{"formula": "chalcopyrite MgSiAs₂", "sg": "I4̄2d", "case": "sulfur-on-arsenic substitution (SAs), 1 in every 16 substituted", "xc": "PBEsol", "calculated max. energy gap near E_F [eV]": 0.978, "calculated energy separation between the highest filled and lowest empty states [eV]": 0.000, "measured": "undoped MgSiAs2 (I-42d): band gap = 1.83 eV"}
{"formula": "Zn₂STe", "sg": "R3m", "case": "neutral sulfur-on-tellurium antisite defect (STe), calculated in a cell of 28 atoms", "xc": "PBE0@PBE", "calculated max. energy gap near E_F [eV]": 2.092, "calculated energy separation between the highest filled and lowest empty states [eV]": 2.092, "measured": "undoped ZnS0.5Te0.5 (alloy): band gap = 2.36 eV"}
{"formula": "SnSi₅C₆", "sg": "P3m1", "case": "indium-on-silicon substitution (InSi) (site 5 of 5), 1 in every 15 substituted", "xc": "r2SCAN+rVV10", "calculated max. energy gap near E_F [eV]": 1.611, "calculated energy separation between the highest filled and lowest empty states [eV]": 0.000}
{"formula": "Mg₂GeSiN₄", "sg": "Pc", "case": "neutral silicon-on-germanium antisite defect (SiGe), calculated in a cell of 32 atoms", "xc": "HSE06@PBE", "calculated max. energy gap near E_F [eV]": 5.036, "calculated energy separation between the highest filled and lowest empty states [eV]": 5.036}
{"formula": "CaCN₂", "sg": "C2/m", "case": "(0001) biaxial strain, ε_∥ = -0.5%", "xc": "HSE06@PBE", "calculated max. energy gap near E_F [eV]": 4.883, "calculated energy separation between the highest filled and lowest empty states [eV]": 4.883}
{"formula": "Sc₄InAlN₆", "sg": "Cm", "xc": "PBEsol", "calculated max. energy gap near E_F [eV]": 0.752, "calculated energy separation between the highest filled and lowest empty states [eV]": 0.752}
{"formula": "Al₂TeSe", "sg": "R3m", "case": "neutral aluminum vacancy (VAl) (next to 1 Al and 3 Te), calculated in a cell of 28 atoms", "xc": "PBE+D3(BJ)", "calculated max. energy gap near E_F [eV]": 0.832, "calculated energy separation between the highest filled and lowest empty states [eV]": 0.000}
{"formula": "α-quartz SiO₂", "xc": "HSE06@PBE", "calculated max. energy gap near E_F [eV]": 7.700, "calculated energy separation between the highest filled and lowest empty states [eV]": 7.700, "measured": "band gap = 9.0 eV (quartz, approximate)"}
{"formula": "Ge₃Si₃N₈", "sg": "R3̄m", "xc": "PBEsol", "calculated max. energy gap near E_F [eV]": 2.578, "calculated energy separation between the highest filled and lowest empty states [eV]": 2.578}
{"formula": "BaSrHfTiO₆", "sg": "F4̄3m", "case": "neutral barium vacancy (VBa), calculated in a cell of 40 atoms", "xc": "PBE", "calculated max. energy gap near E_F [eV]": 2.585, "calculated energy separation between the highest filled and lowest empty states [eV]": 0.000}
{"formula": "YSc₂Al₃N₆", "sg": "C2", "case": "neutral nitrogen interstitial (Nᵢ), calculated in a cell of 36 atoms", "xc": "HSE06", "calculated max. energy gap near E_F [eV]": 0.934, "calculated energy separation between the highest filled and lowest empty states [eV]": 0.501, "total spin magnetic moment of the cell [μB]": 0.999, "maximum spin magnetic moment on a single atom [μB]": 0.231}
{"formula": "CuP2", "sg": "P21/c", "case": "neutral P vacancy (4-fold site), 24-atom cell", "xc": "PBEsol", "calculated max. energy gap near E_F [eV]": 0.247, "calculated energy separation between the highest filled and lowest empty states [eV]": 0.000, "measured": "undoped CuP2 (P21/c): band gap = 1.55 eV (optical absorption edge at room temperature)"}
{"formula": "Pb₅S₂Se₃", "sg": "C2/m", "case": "aluminum-on-lead substitution (AlPb) (next to 3 S and 3 Se), 1 in every 15 substituted", "xc": "PBE", "calculated max. energy gap near E_F [eV]": 0.593, "calculated energy separation between the highest filled and lowest empty states [eV]": 0.000}
{"formula": "K₆Si₂O₇", "sg": "P2₁/c", "xc": "PBEsol", "calculated max. energy gap near E_F [eV]": 3.444, "calculated energy separation between the highest filled and lowest empty states [eV]": 3.444}
{"formula": "Cd₂SSe", "sg": "P4̄m2", "case": "manganese-on-cadmium substitution (MnCd), doped with 25% manganese", "xc": "PBE", "calculated max. energy gap near E_F [eV]": 0.419, "calculated energy separation between the highest filled and lowest empty states [eV]": 0.419}
{"formula": "LiMg₆GaO₈", "sg": "P4/mmm", "xc": "r2SCAN0", "calculated max. energy gap near E_F [eV]": 5.306, "calculated energy separation between the highest filled and lowest empty states [eV]": 5.306}